Crystal & Space group & System & Functional & Remark & Result & expt. \\
\hline
hafnium iridium silicide (HfIrSi) & #62 & - & r²SCAN & - & crystal density 14.07 g/cc; average distance from each atom to its closest neighbor 2.551 Å; lattice constant a 6.482 Å; lattice constant b 3.937 Å; c lattice constant 7.375 Å; average nearest-neighbor distance at the 16-coordinate Hf site 3.052 Å & a = 6.643, b = 3.93, c = 7.376 Å (orthorhombic Co2Si-type, Pnma setting, powder X-ray diffraction, on the paper's own axes) \\
RuCo4NiAl2 intermetallic & #166 & - & r²SCAN & doubtful & spin polarization ratio near the Fermi energy 36.14 % & - \\
Zn2STe & I-42d & - & SCAN0 & - & theoretical minimum direct band gap 3.449 eV & - \\
HfTe & P63/mmc & - & GGA-PBEsol & - & DOS near EF (about ±0.2 eV) 0.306 states/eV per atom & - \\
PSeSN3Cl2 & #2 & at the lattice parameters of VSeSN3Cl2 & rev-vdW-DF2 & - & directionally averaged hole effective mass (harmonic mean) 0.891 m_e & - \\
dysprosium cesium selenide (DyCsSe2) & #166 & at the lattice parameters of DyTlSe2 & HSE & doubtful: the run may have ended in a false, metastable or unconverged electronic or spin state & DOS near EF (about ±0.2 eV) 0.723 states/eV per atom; spin polarization ratio near the Fermi energy -100 % & - \\
Hf3ScGe4Sb4 & #25 & - & r²SCAN & - & volume per atom 20.8 Å^3/atom & - \\
zinc-blende MnN & - & - & GGA-PBEsol & - & compression modulus 297 GPa & MnN (I4/mmm): bulk modulus 173 GPa (powder, X-ray diffraction in a diamond anvil cell) \\
magnesium copper oxide (Mg2Cu5O7) & #44 & - & GGA-PBEsol & - & formation energy from the elements -1.07 eV/atom & - \\
manganese platinum telluride (MnPtTe) & #160 & under uniaxial strain of -1% in the [1-100] direction & HSE & - & largest atomic spin magnetic moment 4.420 μ_B & - \\
Ga8P7Sb & #121 & -0.8% (001) biaxial strain & GFN1-xTB (tight binding) & - & strain-induced change in total energy 0.958 meV per atom; average of the two in-plane principal stresses (tension taken as positive) -0.837 GPa & - \\
Ca2Ti2As2OCl2 & #139 & -1.5% (001) biaxial strain & r²SCAN & - & net spin moment 0.14 μ_B/atom & - \\
Pt3S2Te2Se2 & - & 2D sheet, isotropic in-plane strain of -1% & r²SCAN & - & strain-induced change in total energy 2.666 meV per atom; average in-plane stress (tensile positive) -1.051 N/m & - \\
AgPd2Zn & Fm-3m & started as I4/mmm & GGA-PBEsol & doubtful: differences from other cells or methods may come from unequal k-meshes, smearings or other settings & Hill shear modulus 38.06 GPa; VRH-averaged elastic modulus E 105.8 GPa; elastic stiffness coefficient c11 179.3 GPa; elastic stiffness coefficient c12 151.8 GPa; elastic stiffness coefficient c44 72.92 GPa & - \\
TeAsBr & #11 & - & PET-OMat-S+D3(BJ) (machine-learned potential) & - & formation energy from the elements -0.34 eV/atom & - \\
RuGa2Al6 intermetallic & #189 & - & MACE-MPA-0 (machine-learned potential) & - & Hill shear modulus 26.98 GPa; VRH-averaged elastic modulus E 73.77 GPa; elastic stiffness coefficient c11 144.6 GPa; elastic stiffness coefficient c12 88.25 GPa; elastic stiffness coefficient c13 73.30 GPa; elastic stiffness coefficient c33 100.0 GPa & - \\